DFT results

1. Zr-Ni-Co compound Zr4NiCo (space group I422): HSE06 energy of formation -0.15 eV per atom
2. YTeF (space group P63mc): PET-MAD-S 1.6 (machine-learned potential) energy of formation -2.77 eV per atom
3. Co-Ru-Ni compound CoRu3Ni4 (space group P4/mmm): WC (remark: doubtful: it includes the strain energy of another functional's geometry) energy of formation 0.15 eV per atom
4. Ba-Cu-Au compound Ba2CuAu (space group P63/mmc): vdW-DF3-opt2 energy of formation -0.39 eV per atom
5. GeSn5C2 (space group Pmm2): HSE06 energy of formation 0.65 eV per atom
6. NaSrP (sodium strontium phosphide) (space group F-43m): LDA energy of formation -0.83 eV per atom
7. Li2BaTiO4 (lithium barium titanium oxide) (space group I-42m): SevenNet-l3i5 (machine-learned potential) energy of formation -2.65 eV per atom
8. Zr3GeO8 (space group P-43m): PBEsol energy of formation -3.09 eV per atom
9. TiMoN2 (titanium molybdenum nitride) (space group I41/amd): PBEsol energy of formation -1.10 eV per atom
10. YSc5AlN7 (yttrium scandium aluminum nitride) (space group R3m): vdW-DF-cx (remark: doubtful: it includes the strain energy of another functional's geometry) energy of formation -1.96 eV per atom
11. RbNaCdO2 (rubidium sodium cadmium oxide) (space group C2/m): r2SCAN energy of formation -1.29 eV per atom
12. Ru2PtAl3 (space group P4/mmm): r2SCAN energy of formation -0.90 eV per atom
13. AgCu2Al2 (space group Cm): LDA (remark: doubtful: it includes the strain energy of another functional's geometry) energy of formation -0.13 eV per atom
14. MgNb2O6 (magnesium niobium oxide) (space group C2/m): HSE06 energy of formation -2.77 eV per atom [experimental value: MgNb2O6 (Pbcn): formation enthalpy = -2576 kJ/mol (powder, DSC heat of reaction of MgO with Nb2O5)]
15. CdZn3Se4 (cadmium zinc selenide) (space group Pm): PET-OMat-S (machine-learned potential) energy of formation -0.67 eV per atom
16. La-Ag-Ga compound La2AgGa3 (space group Cm): SevenNet-l3i5 (machine-learned potential) energy of formation -0.60 eV per atom
17. Ge3Sb2S6 (space group R3m): vdW-DF2 (remark: doubtful: it includes the strain energy of another functional's geometry) energy of formation -0.27 eV per atom
18. RbGaPH (space group P3m1): PET-MAD-S 1.6 (machine-learned potential) energy of formation -0.47 eV per atom
19. ilmenite-type VCuO3 (space group R-3): WC (remark: doubtful: it includes the strain energy of another functional's geometry) energy of formation -1.71 eV per atom
20. Mg3CdO4 (magnesium cadmium oxide) (space group P-6m2): HSE06 energy of formation -2.27 eV per atom
21. PbSn5Si4Ge2 (space group P1): vdW-DF2 (remark: doubtful: it includes the strain energy of another functional's geometry) energy of formation 0.22 eV per atom
22. Mo-Au compound MoAu5 (space group Cmmm): PBEsol (remark: not the ground state) energy of formation 0.25 eV per atom
23. Mg2CdP2 (space group P3m1): WC (remark: doubtful: it includes the strain energy of another functional's geometry) energy of formation -0.47 eV per atom
24. HgZn4S2Se3 (space group R3m): LDA (remark: doubtful: it includes the strain energy of another functional's geometry) energy of formation -0.60 eV per atom
25. Zr-Pd compound ZrPd5 (space group Cmmm): WC energy of formation -0.62 eV per atom
26. ScInAl2N4 (scandium indium aluminum nitride) (space group Cm): PBEsol energy of formation -1.00 eV per atom
27. GeO2 (space group I-4m2): r²SCAN+D3(BJ)-ATM energy of formation -1.74 eV per atom [experimental value: GeO2 (phase not stated): formation enthalpy = -580 kJ/mol, or -2 eV/atom (298 K)]
28. Ti-Ru compound Ti5Ru (space group P4/mmm): PET-MAD-S 1.6 (machine-learned potential) energy of formation -0.27 eV per atom
29. In2PbBr6 (indium lead bromide) (space group R3): HSE06 (remark: doubtful: it includes the strain energy of another functional's geometry) energy of formation -0.96 eV per atom
30. Ni-Pd-In compound NiPd2In3 (space group P-3m1): r²SCAN+rVV10 energy of formation -0.41 eV per atom
31. Zn3HgSe3Te (space group Pmm2): PET-OMAD-S (machine-learned potential) energy of formation -0.47 eV per atom
32. Cs2LaLuS4 (cesium lanthanum lutetium sulfide) (space group P-3m1): r²SCAN+D3(BJ)-ATM energy of formation -2.19 eV per atom